| formula | space group | case | theory | remark | VBM depth below vacuum [eV] | experiment |
|---|---|---|---|---|---|---|
| 2H-carborundum (10$\bar{1}$0) | - | 13.4 Å film, hydrogen-capped | rSCAN | - | 5.15 | - |
| Bi2O3 | R-3c | (0001) surface, 6.9 Å film | r2SCAN | - | 4.16 | - |
| BiSbTe$_3$ | R3m, no. 160 | 2D form, 3 layers | HSE06 | doubtful | 5.03 | - |
| HfSSe | C2/m | sheet, 1 layer | optB88-vdW | - | 6.14 | - |
| Pb5Se2Te3 | C2/m | (010) surface, 6.3 Å film | PBEsol | - | 4.39 | - |
| red copper oxide (Cu$_2$O) | Pn$\bar{3}$m, no. 224 | (111) slab, 9.8 Å film | r2SCAN | - | 4.83 | ionisation energy 5.78 eV ((111) face, 90 K, 6 eV laser photoemission) |
| GeSiO4 | P21212 | (010) surface, 4.7 Å film | HSE06 | - | 9.10 | - |
| MnSb$_2$F$_{12}$ | P$\bar{1}$, no. 2 | 2D form, 2 layers | HSE06 | - | 9.92 | - |
| MgCd2Zn2Te5 | R3m | (11-20) surface, 8.9 Å film | HSE06 | - | 5.88 | - |
| ordered Ga$_{0.5}$Al$_{0.5}$N (11$\bar{2}$0) | P3m1, no. 156 | 6.3 Å film | PBEsol | - | 5.91 | - |
| GaIn$_4$AlSe$_6$ | - | 2D form | PBE | doubtful | 5.87 | - |
| LiAgS (100) | Cmcm, no. 63 | 6.8 Å film | PBE+D3(BJ) | - | 4.90 | - |